DFT results

At the HSE03 level, the (10-10) surface of SnSi3 (P-3m1) (14.0 Å film, hydrogen-capped) (remark: doubtful: the step to a band edge, which was taken from another method's bands, may not hold here) shows a calculated energy band gap of 0.60 eV. According to PBE0, AlKF4 (P4/mbm) has a calculated energy band gap of 10.16 eV. According to vdW-DF2, GeSiO4 (C222_1) has a calculated energy band gap of 3.49 eV. According to PBE, the (11-20) surface of AlHf (P-6m2) (9.2 Å film) has a calculated energy band gap of 0.00 eV. At the HSE06 level, ZnHgCd2S4 (Amm2) shows a calculated energy band gap of 1.78 eV. At the PBE level, a (010) film of TaNb (about 14 Å thick ({110} on the underlying cubic axes)) shows a calculated energy band gap of 0.00 eV. At the GW (G₀W₀@PBE) level, K2PdCl4 (P4/mmm) shows a calculated energy band gap of 3.98 eV. As measured, it has an optical gap of 1.83 eV (single crystal, 8 K, optical absorption). According to PBEsol, the (10-10) surface of hcp Al (P63/mmc) (12.3 Å film) has a calculated energy band gap of 0.00 eV. When bulk Al (Fm-3m) is measured, the band gap is 0 eV (a metal, no gap). According to HSE06@PBE, Na3PN2O6 (Imm2) has a calculated energy band gap of 4.10 eV. At the PBE level, the (10-10) surface of layered hexagonal AlN (5.7 Å film) shows a calculated energy band gap of 1.80 eV. Experiment gives bulk AlN (wurtzite, P63mc) a band gap of 6.2 eV (298 K). At the rVV10 level, Ge4S2SeTe (Pm) shows a calculated energy band gap of 0.67 eV. According to HSE06@PBE, the (0001) surface of hexagonal Na3P (13.2 Å film) (remark: doubtful: the k-mesh, or the interpolation on it, may be too coarse) has a calculated energy band gap of 1.10 eV. At the PBE0@PBE level, B12GeC2 (Cm) shows a calculated energy band gap of 3.94 eV. According to PBE0@PBE, a thin film exposing the (100) face of GeSiN2O (about 10 Å thick (on the ordered crystal's own axes), with Sb for the outermost N) has a calculated energy band gap of 2.73 eV. According to HSE06, a two-dimensional (2D) nanosheet of SnSe has a calculated energy band gap of 1.21 eV. According to HSE06@PBE, the (11-20) surface of Mg3STe2 (P3m1) (6.5 Å film) has a calculated energy band gap of 3.18 eV. At the HSE06@PBE level, spinel CdIn2O4 (Fd-3m) shows a calculated energy band gap of 2.45 eV. According to HSE06@PBE, ZrHfO4 (P2_1/m) has a calculated energy band gap of 6.27 eV. According to PBEsol, MgO has a calculated energy band gap of 4.30 eV. When it is measured, the band gap is 7.6 eV. According to LDA, a two-dimensional (2D) nanosheet of PtSnS3Se (Pm) (2 layers) has a calculated energy band gap of 0.91 eV. At the PBEsol level, the (11-20) surface of AlGaNAs (P3m1) (3.6 Å film) shows a calculated energy band gap of 2.14 eV. According to LDA, rhombohedral In2ZnS4 (R3m) has a calculated energy band gap of 0.33 eV. In the lab, it shows a band gap of 2.86 eV (300 K, direct, allowed, optical). According to PBE, rock-salt CsCl has a calculated energy band gap of 5.04 eV. When CsCl (Pm-3m) is measured, the band gap is 8.3 eV. At the HSE06@PBE level, ST12 Si shows a calculated energy band gap of 1.73 eV. Experimentally, Si (Fd-3m) has a band gap of 1.14 eV (undoped). According to HSE06, K6Cl5Br (P2/m) has a calculated energy band gap of 5.94 eV. According to r2SCAN, a thin film exposing the (11-20) face of TaTiC (about 9 Å thick, with Al for the outermost Ta) has a calculated energy band gap of 0.00 eV. According to LDA, a two-dimensional (2D) nanosheet of MgCl2 (Pmma) (2 layers) has a calculated energy band gap of 4.18 eV. In the lab, bulk MgCl2 (R-3m) shows a band gap of 9.2 eV. According to PBEsol, the (100) surface of SrCu2O3 (Cmmm) (3.9 Å film) (remark: doubtful: the gap is so narrow that the bands may be crossed or inverted) has a calculated energy band gap of 0.04 eV. According to HSE06, K3P (P63/mmc) has a calculated energy band gap of 0.80 eV. At the rSCAN level, the (11-20) surface of B2NP (R3m) (7.2 Å film) shows a calculated energy band gap of 0.53 eV. According to PBE, the (0001) surface of hexagonal close-packed Rh (4.4 Å film) has a calculated energy band gap of 0.00 eV. As measured, bulk Rh (Fm-3m) has a band gap of 0 eV (a metal, no gap). According to HSEsol, the (11-20) surface of CdPbSeTe (R3m) (6.4 Å film) has a calculated energy band gap of 2.23 eV.